TaNb3N4 (R-3m) (at 4.5 GPa) was studied in GGA-PBEsol, where its theoretical band gap equals 0.00 eV.
SnSi7 (#115) was studied in GGA-PBEsol, where its theoretical band gap equals 0.19 eV.
Within HSEsol, BiZnS (#62) is found to have a theoretical band gap of 0.00 eV.
beta-H2CdO2 was studied in PBE+D3(BJ), where its theoretical band gap equals 1.66 eV. Experiment gives H2CdO2 (P-3m1) a band gap of 4.45 eV (nanostructure, 40 nm, optical absorption).